sodium iridium selenide (NaIrSe2) (R3m, #160), on the lattice of NaIrS2 by GW (G0W0 from r²SCAN) -> calculated band-gap energy 1.4 eV
K2PbGeBr6 (R3, #146) by HSE06 hybrid DFT -> calculated band-gap energy 2.9 eV
nickel copper telluride (NiCuTe) (F-43m, #216), at 10 GPa by DFT-LDA -> calculated band-gap energy 0.0 eV
Ca3SeC3 (P-6m2, #187) by r2SCAN meta-GGA -> calculated band-gap energy 1.5 eV
GaAl2N3 (P-3m1), +2.4% shear strain between [0001] and [1-100] by HSE06 hybrid DFT -> calculated band-gap energy 4.1 eV; vs lab value: GaAl2N3 (alloy, P63mc): band gap = 4.87 eV (film, optical transmittance and reflectance)
2H-CuAlO2 (P63/mmc), -2% biaxial strain in the (11-20) plane by DFT (PBEsol) -> calculated band-gap energy 2.1 eV
Pt-Cu-Al compound PtCuAl (P-3m1, #164) by r²SCAN-L -> calculated band-gap energy 0.0 eV
YCo2B2 (Fddd) by HSE12s -> calculated band-gap energy 0.0 eV
ZrNbSiC (P-6m2, #187) by r²SCAN-L -> calculated band-gap energy 0.0 eV
thallium iodide (TlI) (Fm-3m, #225) by HSE06 hybrid DFT -> calculated band-gap energy 2.8 eV; vs lab value: TlI (Cmcm): band gap = 2.79 eV
CoIr3Sb4Te4 (R3, #146) by r2SCAN meta-GGA -> calculated band-gap energy 0.8 eV
YSc2AlInN5 (Cm, #8) by r2SCAN meta-GGA -> calculated band-gap energy 1.4 eV
rock-salt ScS (Fm-3m, #225), +1.2% uniaxial strain along [110] by HSEsol -> calculated band-gap energy 0.0 eV; vs lab value: unstrained ScS (Fm-3m): band gap = 0 eV (a metal, no gap)
magnesium zinc oxide (Mg3Zn2O5) (R-3m, #166), at 6 GPa by HSE06 hybrid DFT -> calculated band-gap energy 5.0 eV
Cd2ICl3 (Cm, #8) by GW (G0W0 from PBEsol) -> calculated band-gap energy 3.8 eV
Y-Ti-Ni-Ga compound YTiNi4Ga2 (P-6m2, #187), on the lattice of YScNi4Ga2 by HSE06 hybrid DFT -> calculated band-gap energy 0.0 eV
platinum palladium silicide (PtPdSi4) (P4/mmm, #123), at 10 GPa by HSE06 hybrid DFT -> calculated band-gap energy 0.0 eV
ZrSiC2 (P63mc) by M11 -> calculated band-gap energy 5.9 eV
hafnium titanium zirconium nitride (Hf2TiZrN4) (P2/m, #10), on the lattice of Hf2TiNbN4 by HSE03 -> calculated band-gap energy 0.0 eV
potassium rubidium palladium hydride (KRbPdH2) (Cmcm, #63) by r2SCAN meta-GGA -> calculated band-gap energy 1.3 eV
beryllium cadmium selenide (BeCdSe2) (Pmn21, #31) by HSE06 hybrid DFT -> calculated band-gap energy 2.4 eV
anatase (TiO2), +0.8% uniaxial strain along [001] by DD-RSH-CAM -> calculated band-gap energy 4.7 eV; vs lab value: unstrained TiO2 (anatase, I41/amd): band gap = 3.2 eV
AuHSe (Aem2) by GW (G0W0 from PBEsol) -> calculated band-gap energy 1.6 eV
TiAgF6 (P-1) by HSE06 hybrid DFT -> calculated band-gap energy 2.6 eV
YZnGa (P63mc) by r2SCAN meta-GGA -> calculated band-gap energy 0.0 eV
gallium niobium oxide (GaNbO4) (P21212, #18), on the lattice of AlNbO4 by evGW0@r²SCAN -> calculated band-gap energy 3.9 eV
Rh2Zr3Cd (Fmmm), on the lattice of Rh2CdIn3 by HSE06 hybrid DFT -> calculated band-gap energy 0.0 eV
Mg3SSeTe (Cm, #8) by HISS+SOC -> calculated band-gap energy 3.2 eV
Ta-Mo compound TaMo (Amm2, #38) by DFT (PBEsol) -> calculated band-gap energy 0.0 eV
Be2Hg2STe3 (Pmm2), -3% biaxial strain in the (001) plane, other dimensions held by r²SCAN0 -> calculated band-gap energy 2.0 eV
yttrium scandium indium nitride (YScIn2N4) (R3m, #160), -1% uniaxial strain along [0001] by HSE06 hybrid DFT -> calculated band-gap energy 2.3 eV
Ta-W compound Ta4W3 (I4/mmm, #139) by WC -> calculated band-gap energy 0.0 eV